We ran HSE06@PBE on a (100) slab of orthorhombic In₃P₂As (Imm2) (4.2 Å film) and found that its computed electronic band gap is 2.26 eV.
When orthorhombic TiIrSi₂ (Pmc2₁) is calculated with optB88-vdW, the computed electronic band gap is 0.00 eV.
When a (11-20) slab of trigonal Cd₂HgSeTe₂ (P3m1) (4.5 Å film) is calculated with DFT-LDA, the computed electronic band gap is 1.61 eV.
When trigonal Ru₂RhAl₃ (P-3m1) is calculated with GGA-PBE, the computed electronic band gap is 0.00 eV.
When Li2SnN2 (P-3m1) is calculated with PBE0@PBE, the computed electronic band gap is 3.48 eV.
When ZnSe is calculated with HSE06@PBE, the computed electronic band gap is 2.30 eV. In the lab, ZnSe (F-43m) shows a band gap of 2.7 eV (bulk).
We ran DFT-LDA on monoclinic Cd₂ZnSTe₂ (Cm) and found that its computed electronic band gap is 0.36 eV.
We ran GGA-PBEsol on orthorhombic Sr₃Zn₄Sb₄ (Immm) and found that its computed electronic band gap is 0.00 eV.
When tetragonal Ga₂AlP₂As (I-4m2) is calculated with HSE06@PBE, the computed electronic band gap is 2.14 eV.
When the (100) surface of YAgTe2 (P-421m) (6.9 Å film) is calculated with HSE06@PBE, the computed electronic band gap is 2.08 eV.
When monoclinic InTeI (P2₁/c) is calculated with HSE06@PBE, the computed electronic band gap is 1.67 eV.
When a (11-20) slab of trigonal CdZnTe₂ (P3m1) (4.4 Å film) is calculated with PBE0@PBE, the computed electronic band gap is 3.90 eV.
We ran GGA-PBE on a (11-20) slab of hexagonal Ge₃C (P-6m2) (5.5 Å film) and found that its computed electronic band gap is 0.00 eV.
When defect chalcopyrite CdIn₂Se₄ (I-4) is calculated with GGA-PBE, the computed electronic band gap is 0.96 eV. Experiment gives it a band gap of 1.3 eV (β, indirect, absorption edge).
When monoclinic Li₂VO₃ (Cc) is calculated with GGA-PBE, the computed electronic band gap is 0.00 eV.
We ran GGA-PBEsol on rock-salt AlN and found that its computed electronic band gap is 4.59 eV. Measurements on AlN (hexagonal) find a band gap of 6.2 eV (300 K, direct).
When the (100) surface of CuZnAl4 (I422) (12.4 Å film) is calculated with GGA-PBE, the computed electronic band gap is 0.00 eV.
We ran GGA-PBEsol on a (11-20) slab of trigonal MnPdTe₂ (P-3m1) (6.2 Å film) and found that its computed electronic band gap is 0.00 eV.
We ran HSE06 hybrid DFT on Hf4TiSnSiGeO16 (Pmmm) and found that its computed electronic band gap is 3.33 eV.
We ran GGA-PBEsol on a (100) slab of tetragonal SrPbHf₂O₆ (I-42m) (11.4 Å film) and found that its computed electronic band gap is 2.96 eV.
We ran GLLB-SC on a 2D slab of rhombohedral PbBr₂ (R-3m) (1 layer) and found that its computed electronic band gap is 5.07 eV. As measured, bulk PbBr2 (Pnma) has an optical gap of 3.93 eV (8 K, two-photon excitation spectroscopy).
We ran r2SCAN+D3(BJ) on a (010) slab of orthorhombic AlNbO₄ (Pbcn) (16.9 Å film) and found that its computed electronic band gap is 3.10 eV.
We ran DFT-LDA on monoclinic BaSr₇Zn₄S₁₂ (Pm) and found that its computed electronic band gap is 2.18 eV.
When rhombohedral Y₂ScAlO₆ (R-3) is calculated with vdW-DF-C09, the computed electronic band gap is 4.38 eV.
When monoclinic NbMoS₄ (Cm) is calculated with GGA-PBE, the computed electronic band gap is 0.00 eV.
When tetragonal ZrTi₃O₈ (I-42m) is calculated with GW (G₀W₀@PBE), the computed electronic band gap is 4.00 eV.
We ran HSE06@PBE on tetragonal Mg₃H₂Cl₄ (I4/mmm) and found that its computed electronic band gap is 4.98 eV.
We ran GGA-PBEsol on a (010) slab of orthorhombic SnSiO₄ (Cmmm) (12.9 Å film) and found that its computed electronic band gap is 1.56 eV.
When monoclinic Ga₆PN₅ (Cm) is calculated with HSE06@PBE, the computed electronic band gap is 1.31 eV.
We ran WC on 3R-MoSe₂ (R3m) and found that its computed electronic band gap is 0.69 eV. Experimentally, MoSe2 (R3m) has an optical gap of 1.54 eV (nanostructure, 1 layer, photoluminescence).
When HfWN2 (P-6m2) is calculated with DFT-LDA, the computed electronic band gap is 0.00 eV.
When cubic K₄Br₃Cl (Im-3m) is calculated with GGA-PBE, the computed electronic band gap is 4.32 eV.